| Crystal | Symmetry | System | Theory | Remark | Result | experiment |
|---|---|---|---|---|---|---|
| NbSiC₂ | P3m1, no. 156 | -0.75% uniaxial strain along [1-100] | DFT (PBEsol) | - | ⟨ε⊥⟩ 0.178 % | - |
| Na₂RbBiI₆ | Fm3̄m, no. 225 | - | PBE0 | - | calculated Eg^dir 4.084 eV | - |
| NaBiS2 | P-6m2 | - | PET-OMAD-S (machine-learned potential) | - | average volume per atom 29.0 Å^3/atom | - |
| RuPdNi₂Si₄ | Pm, no. 6 | - | DFT (PBEsol) | - | shortest Ni nearest-neighbour distance 2.319 angstrom; distance from nickel to the furthest atom in its first coordination sphere 2.443 angstrom | - |
| Nb3Br8 | R-3m | -1% biaxial strain in the (0001) plane | DFT-LDA | - | ΔE vs. the undeformed cell 2.234 meV/atom; mean in-plane normal stress in the tension-positive convention -1.395 GPa | - |
| ordered Hf₀.₅Zr₀.₂₅Ti₀.₂₅O₂ | Pm, no. 6 | -3.6% uniaxial strain along [001] | MS2 | - | calculated Eg^dir 3.436 eV | - |
| Hf2Ti2N3 | R3m | - | PET-OMat-S (machine-learned potential) | - | GH 92.41 GPa; E_Hill 240.5 GPa; C11 362.8 GPa; C12 108.8 GPa; C13 122.1 GPa; C33 385.9 GPa | - |
| Mo₂ReS₅Se | - | 2D slab, -1% uniaxial strain along a shortest lattice vector | PET-MAD-S 1.6 (machine-learned potential) | - | ΔE vs. the undeformed cell 0.838 meV/atom; 2D uniaxial stress σ (positive in tension) -0.980 N/m | - |
| HfWO₅ | I4mm, no. 107 | at 3 GPa | DFT (PBE) | - | calculated Eg^dir 1.666 eV | - |
| MgSn₃O₄ | P4mm, no. 99 | - | DFT (PBEsol) | - | calculated Eg^dir 1.717 eV | - |
| Ti₃Co₃SnSi₂ | P6̄2m, no. 189 | - | DFT (PBEsol) | - | average volume per atom 13.7 Å^3/atom | - |
| Sr₂HfGeO₆ | Fm3̄m, no. 225 | - | DFT (PBEsol) | - | average volume per atom 12.3 Å^3/atom | - |
| Ga₂AlP₃ | P3̄m1, no. 164 | on the lattice of In2AlP3 | DFT (PBE) | - | average nearest-neighbor distance ⟨dNN⟩ 2.659 angstrom; average distance from the Ga site to its 6 nearest neighbors 2.724 angstrom | - |
| CdSc₂SnO₆ | P6̄m2, no. 187 | at 3 GPa | r2SCAN meta-GGA | - | length of lattice vector a 3.517 angstrom; unit-cell parameter c 12.04 angstrom; crystallographic density Dx 5.371 g cm⁻³; average nearest-neighbor distance ⟨dNN⟩ 2.032 angstrom; shortest Sc nearest-neighbour distance 2.095 angstrom; distance from scandium to the furthest atom in its first coordination sphere 2.364 angstrom | - |
| SbGaSe₂Te | C2/m, no. 12 | +1% biaxial strain in the (100) plane | r2SCAN+D3(BJ) | doubtful | ΔE vs. the undeformed cell 1.253 meV/atom | - |
| ordered BaZr₀.₅Ti₀.₅O₃ | Fm3̄m, no. 225 | - | DFT (PBE) | - | calculated energy band gap 2.42 eV | BaZr0.5Ti0.5O3 (alloy, Pm-3m): band gap = 3.3 eV (diffuse reflectance) |
| V₄MnGeSi₂ | I4/mcm, no. 140 | - | DFT (PBE) | - | net spin moment 0.17 μB per atom | - |
| HfZr2GeS8 | Pmm2 | - | r2SCAN meta-GGA | - | me* 0.41 mₑ | - |
| SnSb₂Te₄ | - | 2D slab, -1% biaxial strain in its plane | HSE06@PBE | - | EA 3.82 eV | - |
| TlBPAs | R3m, no. 160 | - | DFT (PBEsol) | - | average volume per atom 19.7 Å^3/atom | - |
| ordered EuIn₀.₅Al₁.₅ | R3̄m, no. 166 | - | MACE-MPA-0 (machine-learned potential) | - | average volume per atom 23.4 Å^3/atom | - |
| BaCuSF | P4/nmm, no. 129 | - | DFT-LDA | - | average volume per atom 17.8 Å^3/atom | - |
| CsPbFBr₂ | P4/mmm, no. 123 | -2.25% uniaxial strain along [110] | PBE0@PBE | - | calculated Eg^dir 2.923 eV | - |
| ordered MoS₀.₅Te₁.₅ | P3̄m1, no. 164 | -1.5% biaxial strain in the (0001) plane | rev-vdW-DF2 | - | ΔE vs. the undeformed cell 5.941 meV/atom; mean in-plane normal stress in the tension-positive convention -2.662 GPa | - |
| MoSSe | - | 2D slab | HSE06@PBE | - | calculated energy band gap 2.23 eV | - |
| Ni₂AsBi | P6̄m2, no. 187 | +1.5% biaxial strain in the (0001) plane | DFT (PBEsol) | - | average volume per atom 16.5 Å^3/atom | - |
| GeSi7 | I-42m | - | HSE06@PBE | - | calculated energy band gap 1.04 eV | - |
| CaSnZr2O6 | P4/mmm | - | DFT (PBEsol) | doubtful | mh* (harmonic average over directions) 1.525 mₑ | - |
| CdSn₃O₄ | P4mm, no. 99 | - | r2SCAN+rVV10 | - | calculated energy band gap 0.00 eV | - |
| ScPb2TaO6 | Amm2 | - | r2SCAN meta-GGA | - | average volume per atom 13.9 Å^3/atom | - |
| ScGa₂AlO₆ | Cm, no. 8 | -1.5% biaxial strain in the (100) plane | LAK | - | me* 0.37 mₑ | - |
| Pt₂Si | P6₃/mmc, no. 194 | at 8 GPa | DFT (PBEsol) | - | calculated energy band gap 0.00 eV | - |